DFT results

## TaLiCs₂O₄ (Pm3̄n, cubic)
PBE0, of the electrons alone, at long wavelengths results
double refraction: 0.000
refractive index n: 1.532

## Al₂O₃ (C2/m, monoclinic)
r2SCAN, of the electrons alone, at long wavelengths results
double refraction: 0.016
refractive index n: 1.688
lab value: Al2O3 (phase not stated): size of the birefringence 0.008; Al2O3 (sapphire, R-3c): refractive index 1.76 (birefringent)

## WO₃ (P6₃/m, hexagonal)
r2SCAN+U, of the electrons alone, at long wavelengths results
double refraction: 0.100
refractive index n: 1.846
lab value: WO3 (P21/c): size of the birefringence 0.42 (single crystal, 298 K, maximum birefringence, modified Chaulnes method), refractive index 2.5 (single crystal, 298 K, mean of principal indices, modified Chaulnes method)

## VGaO₄ (C2/m, monoclinic)
r2SCAN+U, of the electrons alone, at long wavelengths results
double refraction: 0.346
refractive index n: 2.254

## CaSiB₂O₆ (R3̄, rhombohedral)
r2SCAN, of the electrons alone, at long wavelengths results
double refraction: 0.088
refractive index n: 1.723

## ZnTa2O6 (P42/nmc)
r2SCANh, of the electrons alone, at long wavelengths results
double refraction: 0.074
refractive index n: 2.217

## Ti₄Cu₃Li₂Na₃O₁₂ (P1̄, triclinic)
r2SCAN+U, of the electrons alone, at long wavelengths results
double refraction: 0.301
refractive index n: 2.224

## TiLi₂O₃ (Immm, orthorhombic)
HSE06, of the electrons alone, at long wavelengths results
double refraction: 0.343
refractive index n: 2.115

## Na₃CaFe₂P₃O₁₂ (Cmcm, orthorhombic)
HSE06, on the structure from r2SCAN+U, of the electrons alone, at long wavelengths results
double refraction: 0.027
refractive index n: 1.655

## beta-V₂Cu₂O₇ (C2/c, monoclinic)
HSE06, on the structure from r2SCAN+U, of the electrons alone, at long wavelengths results
double refraction: 0.200
refractive index n: 2.022
lab value: refractive index 2.055 (β, at 589 nm)

## sulvanite Cu3NbTe4 (P-43m)
r2SCANh, of the electrons alone, at long wavelengths results
double refraction: 0.000
refractive index n: 2.848

## BaLa4Ti4O15 (P-3c1)
r2SCAN, of the electrons alone, at long wavelengths results
double refraction: 0.116
refractive index n: 2.362

## BN (P-6m2)
r2SCAN, of the electrons alone, at long wavelengths results
double refraction: 0.503
refractive index n: 1.928
lab value: BN (cubic (zincblende), F-43m): refractive index 2.117 (at 589 nm, 300 K); BN (hexagonal layered (hBN), P63/mmc): size of the birefringence 0.9 (single crystal, at 250 nm, optically negative, imaging spectroscopic ellipsometry)

## Sr3CaB8O16 (P2)
r2SCAN, of the electrons alone, at long wavelengths results
double refraction: 0.133
refractive index n: 1.632

## FeVO4 (Cmcm)
HSE06, on the structure from r2SCAN+U, of the electrons alone, at long wavelengths results
double refraction: 0.056
refractive index n: 2.177

## FeBe₃O₄ (P4̄3m, cubic)
HSE06, on the structure from r2SCAN+U, of the electrons alone, at long wavelengths results
double refraction: 0.058
refractive index n: 1.860

## orthorhombic κ-Ga₂O₃
r2SCAN, of the electrons alone, at long wavelengths results
double refraction: 0.026
refractive index n: 1.971
lab value: Ga2O3 (Pna21): refractive index 1.94 (film, 185 nm, at 633 nm, spectroscopic ellipsometry)

## LuO(NO3) (I-4)
r2SCANh, of the electrons alone, at long wavelengths results
double refraction: 0.022
refractive index n: 1.494

## WNdBO₆ (P2₁, monoclinic)
r2SCANh, of the electrons alone, at long wavelengths results
double refraction: 0.063
refractive index n: 1.915

## NbTiAgBaO₆ (F4̄3m, cubic)
HSE06, of the electrons alone, at long wavelengths results
double refraction: 0.000
refractive index n: 2.379

## pseudobrookite-type Ti₂MgO₅
r2SCAN, of the electrons alone, at long wavelengths results
double refraction: 0.162
refractive index n: 2.239
lab value: refractive index 2.23 (at 589 nm, greatest principal value)

## Li2TiS3 (C2/c)
r2SCAN, of the electrons alone, at long wavelengths results
double refraction: 0.671
refractive index n: 3.010

## Li₂O₂ (P6̄, hexagonal)
r2SCAN, of the electrons alone, at long wavelengths results
double refraction: 0.306
refractive index n: 1.658

## NaK₂SbSeS₃ (Cmc2₁, orthorhombic)
r2SCAN, of the electrons alone, at long wavelengths results
double refraction: 0.060
refractive index n: 2.035